Computed values

## BaMgTe2 (P4/mmm)
TPSSh results
volume: 36.5 Å³/atom

## Mo4IrRhAl6 (P-3m1)
r2SCAN meta-GGA results
volume: 14.5 Å³/atom

## Ga3Co4Mg (P4/mmm)
MACE-MPA-0 (machine-learned potential) results
volume: 12.3 Å³/atom

## NaBrF (I4/mmm)
r2SCAN meta-GGA results
volume: 19.2 Å³/atom

## RuCoCaGe2 (I-4m2), +1.6% [001] uniaxial strain
MACE-MPA-0 (machine-learned potential) results
volume: 17.7 Å³/atom

## 1T-TiSeS
DFT-LDA results
volume: 18.5 Å³/atom

## ZnHg2Mg2Te5 (I-4m2)
DFT (PBEsol) results
volume: 32.8 Å³/atom

## Au4Mo (C2/m)
PET-OMat-S (machine-learned potential) results
volume: 17.4 Å³/atom

## AlI2Br (C2/m)
DFT-LDA results
volume: 37.3 Å³/atom

## PbHgLa (P6_3mc)
DFT (PBEsol) results
volume: 27.9 Å³/atom

## TiSeTe (P3m1)
rev-vdW-DF2 results
volume: 24.3 Å³/atom

## ZnCuNi2 (Fm-3m)
DFT (PBEsol) results
volume: 11.1 Å³/atom

## Pt2ZrS6 (C2/m), -1% [010] uniaxial strain
rev-vdW-DF2 results
volume: 19.8 Å³/atom

## Ti4FeAl2O (P-3m1)
SevenNet-l3i5 (machine-learned potential) results
volume: 14.7 Å³/atom

## magnesium metagermanate (MgGeO3) (P2_1/m), under 1 GPa pressure
PET-MAD-S 1.6+D3(BJ) (machine-learned potential) results
volume: 11.7 Å³/atom
experiment: MgGeO3 (C2/c) at ambient pressure: volume = 10.88 Å³/atom (293 K, diffraction)

## W3Cu (Immm)
r2SCAN meta-GGA results
volume: 15.1 Å³/atom